CaLaMnMoO6 (Pc); r²SCAN+U; highest phonon frequency ω$_{max}$ 714 1/cm; highest zone-center longitudinal optical phonon frequency 707 1/cm; centroid of the phonon DOS 308 1/cm; equivalent Debye temperature for the first phonon frequency moment 590 K; widest phononic band gap 37 1/cm; zero-point energy 57.2 meV per atom
monoclinic NaFeS$_{2}$O$_{8}$ (C2/m); r²SCAN+U; highest phonon frequency ω$_{max}$ 1306 1/cm; centroid of the phonon DOS 488 1/cm; equivalent Debye temperature for the first phonon frequency moment 936 K; widest phononic band gap 302 1/cm; zero-point energy 90.7 meV per atom; isochoric specific heat capacity (298 K) 0.726 J g⁻¹ K⁻¹
monoclinic La$_{2}$CaTe$_{4}$ (P2/m); r²SCAN+rVV10; highest phonon frequency ω$_{max}$ 202 1/cm; highest zone-center longitudinal optical phonon frequency 202 1/cm; centroid of the phonon DOS 103 1/cm; equivalent Debye temperature for the first phonon frequency moment 197 K; widest phononic band gap 0 1/cm; zero-point energy 19.1 meV per atom
cubic Co$_{3}$O$_{4}$; r²SCAN+U; highest phonon frequency ω$_{max}$ 723 1/cm; centroid of the phonon DOS 440 1/cm; equivalent Debye temperature for the first phonon frequency moment 843 K; widest phononic band gap 0 1/cm; zero-point energy 81.7 meV per atom; isochoric specific heat capacity (298 K) 0.497 J g⁻¹ K⁻¹ [experiment: Debye temperature 525 K (298 K, diffraction, neutron temperature factor)]
CaZn11 (I41/amd); DFT-r2SCAN; highest phonon frequency ω$_{max}$ 237 1/cm; centroid of the phonon DOS 140 1/cm; equivalent Debye temperature for the first phonon frequency moment 269 K; widest phononic band gap 0 1/cm; zero-point energy 26.1 meV per atom; isochoric specific heat capacity (298 K) 0.378 J g⁻¹ K⁻¹
triclinic V$_{2}$BaO$_{2}$F$_{8}$ (P$\bar{1}$); r²SCAN+rVV10; highest phonon frequency ω$_{max}$ 1122 1/cm; highest zone-center longitudinal optical phonon frequency 1122 1/cm; centroid of the phonon DOS 332 1/cm; equivalent Debye temperature for the first phonon frequency moment 637 K; widest phononic band gap 330 1/cm; zero-point energy 61.8 meV per atom
cubic Ga$_{4}$Cr (Im$\bar{3}$m); DFT-r2SCAN (remark: may be too low, without LO-TO splitting); highest phonon frequency ω$_{max}$ 384 1/cm
geikielite (TiMgO$_{3}$); DFT-r2SCAN; highest phonon frequency ω$_{max}$ 815 1/cm; highest zone-center longitudinal optical phonon frequency 815 1/cm; centroid of the phonon DOS 404 1/cm; equivalent Debye temperature for the first phonon frequency moment 775 K; widest phononic band gap 0 1/cm; zero-point energy 75.1 meV per atom [experiment: Debye temperature 687 K (from elastic constants, from the density and sound velocities measured by Liebermann)]
triclinic MnSb$_{2}$F$_{12}$ (P$\bar{1}$); r²SCAN+U+rVV10; highest phonon frequency ω$_{max}$ 720 1/cm; highest zone-center longitudinal optical phonon frequency 720 1/cm; centroid of the phonon DOS 304 1/cm; equivalent Debye temperature for the first phonon frequency moment 583 K; widest phononic band gap 133 1/cm; zero-point energy 56.5 meV per atom
monoclinic Bi$_{2}$BaF$_{8}$ (C2/m); DFT-r2SCAN; highest phonon frequency ω$_{max}$ 456 1/cm; highest zone-center longitudinal optical phonon frequency 431 1/cm; centroid of the phonon DOS 196 1/cm; equivalent Debye temperature for the first phonon frequency moment 375 K; widest phononic band gap 14 1/cm; zero-point energy 36.4 meV per atom
monoclinic PdZnLa$_{2}$O$_{6}$ (P2$_{1}$/c); DFT-r2SCAN; highest phonon frequency ω$_{max}$ 646 1/cm; highest zone-center longitudinal optical phonon frequency 630 1/cm; centroid of the phonon DOS 303 1/cm; equivalent Debye temperature for the first phonon frequency moment 581 K; widest phononic band gap 24 1/cm; zero-point energy 56.3 meV per atom
trigonal Be$_{2}$MgP$_{2}$ (P$\bar{3}$m1); DFT-r2SCAN; highest phonon frequency ω$_{max}$ 591 1/cm; highest zone-center longitudinal optical phonon frequency 571 1/cm; centroid of the phonon DOS 331 1/cm; equivalent Debye temperature for the first phonon frequency moment 636 K; widest phononic band gap 35 1/cm; zero-point energy 61.6 meV per atom
monoclinic FeNi$_{3}$BaO$_{8}$ (C2/m); r²SCAN+U; highest phonon frequency ω$_{max}$ 655 1/cm; highest zone-center longitudinal optical phonon frequency 650 1/cm; centroid of the phonon DOS 397 1/cm; equivalent Debye temperature for the first phonon frequency moment 762 K; widest phononic band gap 0 1/cm; zero-point energy 73.9 meV per atom
tetragonal AlGaMgTe$_{4}$ (I$\bar{4}$); r²SCAN+rVV10; highest phonon frequency ω$_{max}$ 343 1/cm; highest zone-center longitudinal optical phonon frequency 343 1/cm; centroid of the phonon DOS 154 1/cm; equivalent Debye temperature for the first phonon frequency moment 294 K; widest phononic band gap 41 1/cm; zero-point energy 28.5 meV per atom
rhombohedral CuLuO$_{2}$ (R$\bar{3}$m); DFT-r2SCAN; highest phonon frequency ω$_{max}$ 742 1/cm; highest zone-center longitudinal optical phonon frequency 722 1/cm; centroid of the phonon DOS 297 1/cm; equivalent Debye temperature for the first phonon frequency moment 569 K; widest phononic band gap 116 1/cm; zero-point energy 55.2 meV per atom
monoclinic Al$_{2}$InN$_{3}$ (Cc); DFT-r2SCAN; highest phonon frequency ω$_{max}$ 834 1/cm; highest zone-center longitudinal optical phonon frequency 834 1/cm; centroid of the phonon DOS 462 1/cm; equivalent Debye temperature for the first phonon frequency moment 886 K; widest phononic band gap 26 1/cm; zero-point energy 85.9 meV per atom